* SrPTe3 [P21/c]: r²SCAN+rVV10 volume 32.8 Å³ per atom
* CaCuF4 [Cmc21]: r²SCAN+U volume 12.8 Å³ per atom [experimental value: CaCuF4 (I4/mcm): volume = 12.43 Å³/atom (diffraction)]
* monoclinic Gd₂K₂Sb₂Se₉ [No. 12]: r²SCAN+rVV10 volume 27.8 Å³ per atom [experimental value: volume = 28.18 Å³/atom (diffraction)]
* ZrRuRhGa [F-43m]: r²SCAN volume 15.4 Å³ per atom
* tetragonal RuWTi₂ [No. 123]: r²SCAN volume 15.1 Å³ per atom
* trigonal SnEuTeO₆ [No. 149]: r²SCAN volume 14.4 Å³ per atom
* orthorhombic Al₂PdBa [No. 63]: r²SCAN volume 24.7 Å³ per atom
* tetragonal ThCe₄O₁₀ [No. 87]: r²SCAN volume 13.7 Å³ per atom
* tetragonal Sn₃Pt₄PdBa₂ [No. 115]: r²SCAN volume 23.5 Å³ per atom
* orthorhombic Cu₃Ba₂O₆ [No. 69]: r²SCAN volume 15.3 Å³ per atom
* tetragonal MnNaK₂Cl₆ [No. 87]: r²SCAN+U+rVV10 volume 24.8 Å³ per atom
* triclinic C₂₀H₁₄ClNO₃ [No. 2]: r²SCAN+rVV10 volume 9.8 Å³ per atom